Simulation summary

Zr2Mo2CrC5 (R3m), [0001] axis strained uniaxially by -1% by HSE06 => calculated energy gap 0.0 eV
Ca6SnSiO2 (P4/mmm) by HSE06 => calculated energy gap 0.4 eV
NbSnPtTe6 (R3), biaxially strained by +2% in the (0001) plane by HSE06 => calculated energy gap 0.0 eV
HfSi2O6 (C2) by GW (G0W0 from PBEsol) => calculated energy gap 7.6 eV
CuGaSTe (R3m) by HSE12 => calculated energy gap 0.8 eV
bismuth sulfide bromide (BiSBr) (P3m1) by HSEsol => calculated energy gap 2.2 eV [observed: BiSBr (Pnma): band gap = 1.95 eV (experimental value quoted from Springer Materials)]
Rb2Si2Se5 (C2/c), biaxially strained by -3.6% in the (001) plane by evGW0@r2SCAN => calculated energy gap 4.3 eV
WMoO6 (Cmmm) by PBE0@PBE => calculated energy gap 2.5 eV
TaTiPtAl3 (P-3m1), ordering with P-3m1 symmetry, 62% of pairs unlike by HSE06 => calculated energy gap 0.0 eV
NiRu7 (Fm-3m) by revTPSS => calculated energy gap 0.0 eV
rh-indium(III) oxide by M06-SX => calculated energy gap 3.1 eV [observed: optical gap = 3.7 eV (corundum (α))]
C5H6N2O5 (P-1), +2.4% biaxial strain in the (001) plane, other dimensions held by r2SCAN+rVV10 => calculated energy gap 2.8 eV
Au9Zn2 (C2/m) by r2SCAN => calculated energy gap 0.0 eV
In4Al2PAs5 (P3m1) by HSE06 => calculated energy gap 1.2 eV
CoVAl (I4mm), cell parameters taken from CoFeAl by revTPSS => calculated energy gap 0.0 eV
CoAl8 (I4/mmm) by r2SCAN => calculated energy gap 0.0 eV
Hf2ZrSnTe6S2 (P2/m), cell parameters taken from Hf2TiSnTe6S2 by rev-vdW-DF2 => calculated energy gap 0.0 eV
Zn3CdS2Se2 (R-3m) by r2SCAN => calculated energy gap 0.0 eV
Sr3Sc2O6 (I4/mmm), +6.75% [100]/[001] shear strain by RS-DDH => calculated energy gap 4.8 eV
Ir6Pt (C2/m) by HSE06 => calculated energy gap 0.0 eV
W2MoVTe8 (P3m1), +0.75% biaxial strain in the (0001) plane by PBEsol+DMFT => calculated energy gap 0.0 eV
Si2SO3 (C2), C2 order with 54% unlike pairs by DSH => calculated energy gap 7.9 eV
ScAuHg (P4/mmm) by WC => calculated energy gap 0.0 eV
SnIn4S7 (P-3m1) by HSE06 => calculated energy gap 0.5 eV
hexagonal CsVCl3 (P63/mmc) by LDA => calculated energy gap 0.0 eV
LaY4LuO9 (Cm) by WC => calculated energy gap 3.7 eV
bismuth tribromide (BiBr3) (R-3) by HSE12 => calculated energy gap 3.9 eV
SiZrGe2O8 (P-42m) by PBEsol => calculated energy gap 2.0 eV
LiAgHgSnS3Te (Cm) by HSE06 => calculated energy gap 0.8 eV
L12 AuCu3 (Pm-3m) by HSE06 => calculated energy gap 0.0 eV [observed: band gap = 0 eV (a metal, no gap)]
Rb3CrTe4 (I-43m), -1.5% biaxial strain in the (001) plane, other dimensions held by HSE12s => calculated energy gap 0.0 eV
Pt7Cu (Fm-3m), biaxially strained by +1% in the (001) plane by PBEsol => calculated energy gap 0.0 eV